* 4H-silicon carbide, +2.25% equibiaxial strain in (0001), other strain components zero: non-SCC DFTB (tight binding) (remark: without LO-TO splitting) highest zone-center phonon 755 cm⁻¹; vs expt.: unstrained SiC (3C (zinc blende), F-43m): highest zone-centre phonon = 797.5 cm⁻¹ (292 K, FTIR reflectance)
* Li4SiO4 [Cmcm]: rigid-ion Morse (force field) (remark: without LO-TO splitting) highest zone-center phonon 911 cm⁻¹
* Hf5Zr2N7 (hafnium zirconium nitride) [C2/m, #12]: PET-OMAD-S (machine-learned potential) (remark: without LO-TO splitting) highest zone-center phonon 565 cm⁻¹
* WZrN2 (tungsten zirconium nitride) [Pmma, #51]: PET-OMat-S (machine-learned potential) (remark: without LO-TO splitting) highest zone-center phonon 544 cm⁻¹
* Sc2Ca2CAs2 [P-6m2, #187], uniaxially strained by +2.4% along [0001]: PBEsol (remark: without LO-TO splitting) highest zone-center phonon 405 cm⁻¹
* Ni4GeSi3 [Pm, #6]: GFN1-xTB (tight binding) (remark: doubtful: it relaxed to a cell whose proportions differ from the given one's by over 8%; without LO-TO splitting) highest zone-center phonon 296 cm⁻¹
* NbP [I41md], +2.25% biaxial strain in the (001) plane, other dimensions held: PBEsol (remark: without LO-TO splitting) highest zone-center phonon 373 cm⁻¹; vs expt.: unstrained NbP (I41md): highest zone-centre phonon = 391 cm⁻¹ (single crystal, Raman at room temperature)
* Zr-Cu-Au compound ZrCu2Au [Fm-3m, #225]: MACE-MPA-0 (machine-learned potential) (remark: without LO-TO splitting) highest zone-center phonon 178 cm⁻¹
* Bi-Pd compound Bi2Pd [I4/mmm, #139], +2.4% equibiaxial strain in (001), other strain components zero: LDA (remark: without LO-TO splitting) highest zone-center phonon 102 cm⁻¹
* B2 GaCo, uniaxially strained by +0.8% along [111]: PBE (remark: without LO-TO splitting) highest zone-center phonon 232 cm⁻¹
* LaFeSi (lanthanum iron silicide) [P4/nmm, #129]: PBEsol (remark: without LO-TO splitting) highest zone-center phonon 390 cm⁻¹
* o-hafnium oxide [Pca21, #29], uniaxially strained by +2.4% along [100]: PET-OMat-S (machine-learned potential) (remark: without LO-TO splitting) highest zone-center phonon 719 cm⁻¹; vs expt.: unstrained HfO2 (P21/c): highest zone-centre phonon = 773 cm⁻¹ (Raman scattering)